Volume, by material and method

LiLa4CuO8 (Cmmm): calculated: HSE06 12.94 Å³/atom; r2SCAN 13.05 Å³/atom; LDA 12.42 Å³/atom | lab: 12.96 Å³/atom (diffraction)
Co2VGa (Fm-3m): calculated: LDA 11.12 Å³/atom; PBEsol 11.48 Å³/atom; HSE06 12.42 Å³/atom | lab: 12.08 Å³/atom (diffraction)
PtIn2 (Fm-3m): calculated: PBEsol 21.57 Å³/atom; r2SCAN 21.89 Å³/atom; PBE 22.64 Å³/atom | lab: 21.37 Å³/atom (diffraction)
C9H3Cl2NO2S (C2/c): calculated: PET-OMAD-S+D3(BJ) (machine-learned potential) 12.51 Å³/atom; r²SCAN+D3(BJ) 12.92 Å³/atom; HSE06+D3 13.51 Å³/atom | lab: 13.11 Å³/atom (120 K, diffraction)
C4HN7O3 (P21/c): calculated: r²SCAN+rVV10 11.98 Å³/atom | lab: 12.90 Å³/atom (298 K, diffraction)
6H-B Ba3NiSb2O9: calculated: LDA 13.32 Å³/atom; PBE0 13.86 Å³/atom; PBE 14.4 Å³/atom | lab: 14.15 Å³/atom (diffraction)
Pb3Mg3(TeO6)(PO4)2 (P321): calculated: r²SCAN+rVV10 13.74 Å³/atom; r2SCAN 13.94 Å³/atom; r²SCANh 13.86 Å³/atom | lab: 13.88 Å³/atom (296 K, diffraction)
Nb4B3C2 (Cmcm): calculated: PBE 10.68 Å³/atom; r2SCAN 10.64 Å³/atom | lab: 10.55 Å³/atom (diffraction)